Calculated properties

Task: estimate the MACE-MPA-0 (machine-learned potential) result for Mo2CoW (No. 12).
Answer: formation energy 0.18 eV per atom

Task: estimate the PBE result for ZrHfSrBaO6 (No. 10).
Answer: formation energy -3.29 eV per atom

Task: estimate the PET-MAD-S 1.6 (machine-learned potential) result for Sn2Ge2C (Cm).
Answer: formation energy 0.51 eV per atom

Task: estimate the LDA result for corundum-type In2S3.
Answer: formation energy -0.70 eV per atom
As measured, In2S3 (I41/amd) has a formation enthalpy of -360 kJ/mol (298 K, thermochemical tables).

Q: What does SevenNet-l3i5 (machine-learned potential) give for Rh3LiNa2O6 (No. 12)?
A: The formation energy is -1.14 eV per atom.

Q: What does PET-OMat-S (machine-learned potential) give for Li18Si7Ge (No. 156)?
A: The formation energy is -0.26 eV per atom.

Task: estimate the LDA result for Pt2GeSi (Pmc21).
Answer: formation energy -0.61 eV per atom

Task: estimate the LDA result for InAlGaScO6 (No. 146).
Answer: formation energy -2.78 eV per atom

Q: What does PBE+D4 give for Al3Ga2InAs2P4 (No. 8)?
A: The formation energy is -0.41 eV per atom.

Task: estimate the PBE result for tetragonal HfSrO3 (No. 140).
Answer: formation energy -3.40 eV per atom
Experimentally, HfSrO3 (monoclinic) has a formation enthalpy of -1783.6 kJ/mol (298 K).

Task: estimate the SevenNet-0 (machine-learned potential) result for a 2D sheet of GaIn3S4.
Answer: formation energy -0.56 eV per atom

Task: estimate the PBEsol result for hexagonal GeO2.
Answer: formation energy -1.63 eV per atom
As measured, it has a formation enthalpy of -550 kJ/mol (298 K, thermochemical tables).